[r²SCAN] Y4Hf3Ti3O18 (space group Cm): volume = 12.9 Å³/atom
[PBEsol] Mn2Sb3 (space group R-3c, rhombohedral): volume = 19.9 Å³/atom
[GFN1-xTB (tight binding)] SiGe (space group I-4m2) (remark: doubtful: it relaxed to a cell whose proportions differ from the given one's by over 8%): volume = 17.9 Å³/atom
[r²SCAN] RbGdS2 (space group P6_3/mmc, hexagonal): volume = 28.0 Å³/atom; vs expt.: RbGdS2 (R-3m): volume 27.71 Å³/atom (293 K, diffraction)
[rev-vdW-DF2] ZrTi2SnSe8 (space group P2, monoclinic): volume = 23.8 Å³/atom
[r²SCAN] Mg2HfBiO6 (space group R3, rhombohedral), -1.2% (0001) biaxial strain: volume = 11.8 Å³/atom
[r²SCAN] TaNi3 (space group Pmmn, orthorhombic), uniaxially strained by -2% along [100]: volume = 11.9 Å³/atom; vs expt.: unstrained TaNi3 (Pmmn): volume 12.34 Å³/atom (diffraction)
[rSCAN] YCoZn4 (space group F-43m, cubic), under 2.5 GPa pressure: volume = 14.9 Å³/atom